Calculated properties

[the study of doping limits (r2SCAN+rVV10, against HSE06's band edges)] Tl2In2SeS3 (space group Fmm2): p-type pinning energy relative to the VBM = -0.54 eV, n-type doping limit below the CBM = -0.10 eV
[r²SCAN] ScHf6Pt7Ge7 (space group R3): net magnetization = 0.00 μB/atom
[r2SCAN+rVV10] Zn2Sn2SbP3 (space group C2): calculated band-gap energy = 0.68 eV
[r2SCAN+rVV10] GaAlTe2 (01-18) (space group R3m) (remark: may be polar): surface formation energy = 0.49 J m⁻²
[r²SCAN] TaNb2O3 (space group P4/mmm): G = 165 GPa, Young's modulus E = 410 GPa
[r²SCAN] BeScTa2N4 (001) (space group P2/m): surface formation energy = 1.47 J m⁻²
[r²SCAN] Ag2SeS (101) (space group I-42d): surface formation energy = 0.11 J m⁻²
[G0W0 from r2SCAN (with r2SCAN's spin-orbit coupling added)] zinc aluminate spinel (space group Fd-3m): calculated min. direct gap (G0W0, incl. SOC) = 7.22 eV, calculated difference between the direct and fundamental band gaps (G0W0+SOC) = 0.02 eV
[r²SCAN] Rb2GeBr4 (space group P21/m), (11-1) surface: surface formation energy = 0.11 J m⁻²
[r2SCAN+rVV10] Ba3NF3 (space group R-3): bulk modulus B_0 = 46 GPa
[r²SCAN] YPtGe (space group Pnma): atomic volume = 19.4 Å^3/atom
[r2SCAN+rVV10] α-GaO(OH) (space group Pnma): atomic volume = 8.1 Å^3/atom [observed: volume = 8.22 Å³/atom (293 K, diffraction)]
[HSE06 with spin-orbit coupling where it matters, at 300 K] InAlO3 (space group C2/m): m*_DOS,e (HSE06) = 0.32 mₑ
[HSE06] CdZn3Te4 (space group I-42m): calculated minimum direct energy gap = 1.99 eV, bandgap calculated with spin–orbit coupling (SOC) = 1.69 eV
[r²SCAN] cubic aluminum phosphide (110): surface formation energy = 1.04 J m⁻²
[r²SCAN] Zr3N4 (zirconium(IV) nitride) (space group P63/m): atomic volume = 15.0 Å^3/atom [observed: Zr3N4 (I-43d): volume = 10.94 Å³/atom (diffraction)]
[r2SCAN+U+rVV10] β-FeMoO4 (space group C2/m): calculated band-gap energy = 1.72 eV
[r2SCAN+U] KAg23Ni7InF48 (space group P-1): formation enthalpy = -1.64 eV atom⁻¹
[r2SCAN+rVV10] TcIn15Al16Sb31Te (space group Cm): bulk modulus B_0 = 52 GPa
[HSE06] CaYAlO4 (CALYO) (space group Pnma): calculated minimum direct energy gap = 5.92 eV
[r2SCAN with independent particles and HSE06's gap] NdZnAsO (space group R-3m), gap: HSE06, wavelength: 589, thickness: 500: polarization anisotropy of the absorption onset = 0.25 eV, α(589 nm) = 0.10 per μm, maximum theoretical power conversion efficiency (PCE) of a solar absorber layer 500 nm thick = 9.6 %, IPA optical dielectric constant = 8.31
[r²SCAN] ScTi2Mo2Tc2 (space group R-3m): mean energy for a set of vacant lattice sites = 2.31 eV
[r²SCAN] Li2TiB4 (space group R-3m): net magnetization = 0.00 μB/atom
[r²SCAN] Pb2PoO6 (space group P-31m), (11-22) surface: surface formation energy = 0.71 J m⁻²